{"compound": "MgTa₂O₆", "space_group": "#150", "method": "DFT-HSE06", "computed Eg (direct) [eV]": 5.22, "computed band gap with SOC [eV]": 5.17, "density [g/cm^3]": 7.72, "energy relative to competing phases [meV per atom]": 33, "expt.": "MgTa2O6 (P42/mnm): optical gap = 4.28 eV (at an unstated temperature, from the absorption edge in transmission, on a single crystal)"}